crystal  space group  case  method  remark  volume [Å³ per atom]  experiment
Er4NiGa12  Im-3m  -  PBE  -  18.4  -
γ-AsLi₃O₄  -  -1.5% biaxial strain in the (001) plane  SevenNet-0+D3(BJ) (machine-learned potential)  -  10.6  -
monoclinic AlGaIn₄S₃Se₃  No. 8  at 1.5 GPa  PBE+D3(BJ)  -  22.0  -
cubic H₆K₂Pt  No. 225  -  vdW-DF  -  15.7  -
Zn2SnGeO6  R3  -1.5% biaxial strain in the (10-10) plane  SevenNet-0 (machine-learned potential)  -  10.6  -
orthorhombic ordered WS₁.₅Te₀.₅  No. 31  -  vdW-DF2  -  22.8  -
Ti  P6/mmm  -  PET-OMat-S (machine-learned potential)  -  17.1  Ti (P63/mmc): volume 17.66 Å³/atom (diffraction)
monoclinic Si₄Ti₃V  No. 6  at 20 GPa  PBE  -  13.1  -
rhombohedral Br₄Cs₆O  No. 167  -2.25% biaxial strain in the (10-10) plane  PET-OMAD-S (machine-learned potential)  -  40.2  -
tetragonal S₁₀Ta₃V  No. 81  -  PBE  doubtful: it relaxed to a cell whose proportions differ from the given one's by over 8%  24.4  -
orthorhombic ordered InSe₀.₅S₀.₅  No. 31  +1.6% biaxial strain in the (001) plane  r2SCAN  -  27.1  -
Mg3Zn5O8  Imm2  -0.75% biaxial strain in the (010) plane  rigid-ion Morse (force field)  -  12.2  -
alpha-cristobalite O₂Si  No. 92  -  PBE+D3  -  14.2  volume 14.27 Å³/atom (296 K, diffraction)
monoclinic Ag₄CuNiSn₂  No. 6  -  PBEsol  -  16.5  -
SnSi3Ge4  Amm2  +1.2% biaxial strain in the (010) plane  MACE-MPA-0 (machine-learned potential)  -  23.7  -
monoclinic CrHfMo₂  No. 10  -  SevenNet-0 (machine-learned potential)  doubtful: it relaxed to a cell whose proportions differ from the given one's by over 8%  16.4  -